Calculated properties

Q: What does optB86b-vdW+SOC give for a (110)-oriented TiCrMnAl surface (F-43m, No. 216) (4.2 Å thick layer) (remark: doubtful)?
A: The density of states within about 0.2 eV of the Fermi level is 1.141 states/eV per atom, the largest spin moment on one atom is 2.828 μB and the largest orbital moment on one atom, in size is 0.017 μB.

Task: estimate the r²SCAN+SOC result for the (110) surface of Zr5Mo (P4/mmm) (4.7 Å film).
Answer: surface energy 1.51 J/m2

Task: estimate the HSE06 result for the (11-20) surface of Mg4Rh2SnGe (P-6m2) (8.8 Å film) (remark: doubtful: it includes the strain energy of another functional's geometry).
Answer: surface energy 1.08 J/m2

Task: estimate the PBEsol result for chalcopyrite CdSnSb2.
Answer: elastic constant C44 24.11 GPa, Poisson's ratio (Hill average) 0.314, longitudinal speed of sound in a polycrystal 3.422 km/s, transverse speed of sound in a polycrystal 1.781 km/s and elastic Debye temperature 182.6 K

Q: What does PET-OMat-S (machine-learned potential) give for open-framework Si (Si24) (Cmcm)?
A: The elastic Debye temperature is 544.9 K.
As measured, Si (Fd-3m) has a Debye temperature of 645 K (compiled low-temperature limit).

Q: What does r2SCAN give for the (001) surface of NiNbO4 (C2/m) (6.1 Å film)?
A: The largest spin moment on one atom is 0.973 μB.

Q: What does LDA give for TaN (I41md)?
A: The calculated smallest direct gap is 0.801 eV.

Task: estimate the r²SCAN+D3(BJ) result for NiAs-type aluminum phosphide.
Answer: density of states within about 0.4 eV of the Fermi level 0.136 states/eV per atom

Task: estimate the r²SCAN+rVV10 result for I substituting for Cl in AgBi2Se3Cl (P21/m) (1 in 4) (remark: doubtful: it includes the strain energy of another functional's geometry).
Answer: substitution energy 0.91 eV

Q: What does HSE06 give for a neutral O vacancy in SrNiTeO6 (P312) (27-atom cell)?
A: The mean outward shift of the defect site's first shell of neighbours is 0.208 Å and the largest shift of a host atom is 0.319 Å.

Task: estimate the r2SCAN result for a (11-20)-oriented InBiSe2 surface (R3m, No. 160) (6.3 Å thick layer).
Answer: calculated band gap 0.80 eV

Q: What does r2SCAN give for a (001)-oriented Rh2Zn surface (I4/mmm, No. 139) (16.4 Å thick layer)?
A: The mean distance to the nearest neighbour is 2.630 Å, the distance between the film's outermost nuclei is 14.49 Å and the shortest distance between two atoms is 2.601 Å.

Task: estimate the HSE06 result for a (11-20)-oriented BaSrMgPd surface (R3m, No. 160) (9.1 Å thick layer).
Answer: work function 2.71 eV

Task: estimate the HSE06 result for a (10-10)-oriented Sc4Rh2NiGa surface (R-3m, No. 166) (5.2 Å thick layer) (remark: doubtful: it includes the strain energy of another functional's geometry).
Answer: surface energy 1.58 J/m2

Q: What does TASK give for a N dopant on an O site (N_O) (site 2 of 3) in ZrMoO5 (C2/c, No. 15) (with 5% nitrogen)?
A: The net spin moment of the cell is 1 μB and the largest spin moment on one atom is 0.670 μB.

Task: estimate the r2SCAN result for an As dopant on a Bi site (As_Bi) in BiInMn2O6 (R3, No. 146) (site fraction 1/4).
Answer: lattice constant a 5.392 Å, lattice constant c 13.95 Å, mean distance from the doped site to its 6 nearest neighbours 2.213 Å and change in volume per atom -0.344 %